Simulation summary

We ran CHGNet 0.3.0 (machine-learned potential) on orthorhombic Ni2GeO4F2 (Pnma) and found that its modulus of rigidity (Hill average) is 22.22 GPa, its VRH Young's modulus is 58.19 GPa, its Poisson's ratio νH in the Hill approximation is 0.310, its longitudinal sound speed in the polycrystalline material is 4.073 km s⁻¹, its transverse wave speed cT in a polycrystalline solid is 2.139 km s⁻¹ and its θD from the mean sound velocity is 319.3 K.

We ran PBEsol on hexagonal cadmium monosulfide (CdS) (P6_3mc) (on the lattice of CdSe) and found that its modulus of rigidity (Hill average) is 19.38 GPa, its VRH Young's modulus is 48.32 GPa, its C11 is 59.45 GPa, its C12 is 20.86 GPa and its C13 is 15.28 GPa. Measurements on unstrained CdS (P63mc) find a C11 of 90.7 GPa and a C12 of 54 GPa. Measurements on unstrained CdS (hexagonal, P63mc) find a shear modulus of 15 GPa (293 K, polycrystal average from single-crystal data), a Young's modulus of 42 GPa (293 K, polycrystal average from single-crystal data) and a C13 of 47.9 GPa (single crystal, 293 K, ultrasonic).